Calculations on Al2GaB2P5 (space group Cm) ([010] axis strained by +4.5%, remaining dimensions unchanged) with GGA-PBEsol yield a computed band gap E_g of 0.62 eV.
With r2SCAN0, we obtain for Al3P2As (space group C222) a computed minimum direct band gap of 3.014 eV.
Experiment gives unstrained Sb2Se3 (orthorhombic, Pnma) a smallest direct gap of 1.17 eV (298 K). With HSE06+D3, we obtain for orthorhombic Sb2Se3 (space group Pnma) (-1% (010) biaxial strain) a computed minimum direct band gap of 1.408 eV and a ⟨σ_∥⟩ (tension positive) of -0.392 GPa.
With HSE06 hybrid DFT, we obtain for Sr2HfO4 (space group Pbam) (-1.5% (001) biaxial strain) a computed band gap E_g of 5.02 eV.
With DFT-LDA, we obtain for rutile RuO2 (+3.38% [100]/[001] shear strain) a near-Fermi-level density of states (DOS, window half-width ≈ 0.2 eV) of 0.583 states/eV per atom, an E(ε) − E(0) of 4.207 meV per atom and a shear stress of 3.962 GPa.
Calculations on Sc2CuAl (space group P4/mmm) with PET-OMat-S (machine-learned potential) yield a formation energy per atom of -0.37 eV atom⁻¹.
Calculations on MgCaPt2Al2 (space group P-3m1) with MACE-MPA-0 (machine-learned potential) yield a formation energy per atom of -0.89 eV atom⁻¹.
With GGA-PBEsol, we obtain for MgTiF6 (space group C2/m) (remark: without LO-TO splitting) a highest optical phonon frequency at Γ of 665 cm-1.
Measurements on unstrained SnSe2 (P-3m1) find a smallest direct gap of 1.62 eV (optical measurement). With GGA-PBEsol, we obtain for SnSe2 (space group I-42d) (ε_[110] = -4.5%, uniaxial) (remark: doubtful: it relaxed to a cell whose proportions differ from the given one's by over 8%) a computed minimum direct band gap of 0.887 eV.
Calculations on Cu2ZrP2 (space group P-3m1) with DFT-LDA yield a volume of 14.7 Å³/atom.
With HSE06 hybrid DFT, we obtain for LiNiBr4 (space group I-4) a volume of 33.2 Å³/atom.
Calculations on Ta2CoRu5 (space group I4/mmm) (pressure: 3 GPa) with r2SCAN meta-GGA yield a volume of 14.0 Å³/atom.
With DFT-LDA, we obtain for CaSrMgMoO6 (space group F-43m) an electron effective mass m* of 0.95 m0.
With r2SCAN+SOC, we obtain for W2RuPt (space group I4/mmm) a near-Fermi-level density of states (DOS, window half-width ≈ 0.2 eV) of 0.422 states/eV per atom and a Fermi-surface average of v_F of 6.857 10⁵ m/s.
With r2SCAN+D3(BJ), we obtain for AgInTeSe (space group I212121) a mixing energy relative to AgInTe2 and AgInSe2 in the I-42d structure of 11.39 meV per atom.
Calculations on alpha-O (space group C2/m) (at 3 GPa) with DFT-LDA yield a computed band gap E_g of 0.91 eV.
Calculations on LaAl2SiSn (space group P3m1) with r2SCAN meta-GGA yield a mass density of 4.609 g cm⁻³, a mean nearest-neighbour distance of 2.681 Å, a lattice parameter a of 4.428 Å, a unit-cell parameter c of 7.208 Å and an average distance from the La site to its 6 nearest neighbors of 3.215 Å.
With HSE06 hybrid DFT, we obtain for Fe4Al3 (space group I4/mmm) (ε_[001] = +1.5%, uniaxial) a volume of 13.4 Å³/atom.
With DFT-LDA, we obtain for Ta2NbWS6 (space group R3) (remark: doubtful: it includes the strain energy of another functional's geometry) a formation energy per atom of -1.02 eV atom⁻¹.
Calculations on PtPd2Si4 (space group R-3m) (pressure: 3 GPa) with MACE-MPA-0 (machine-learned potential) (remark: without LO-TO splitting) yield a highest optical phonon frequency at Γ of 346 cm-1.
Calculations on InBiTa2O8 (space group P-1) with HSE06 hybrid DFT yield a volume of 12.7 Å³/atom.
With DFT-LDA, we obtain for MgBeGe2As4 (space group I-4) (remark: doubtful: it includes the strain energy of another functional's geometry) a formation energy per atom of -0.16 eV atom⁻¹.
Calculations on Nb3As (space group Pm-3n) with BEEF-vdW (remark: without LO-TO splitting) yield a highest optical phonon frequency at Γ of 263 cm-1.
With rSCAN, we obtain for Ti2MoRu (space group Fm-3m) a volume of 15.0 Å³/atom.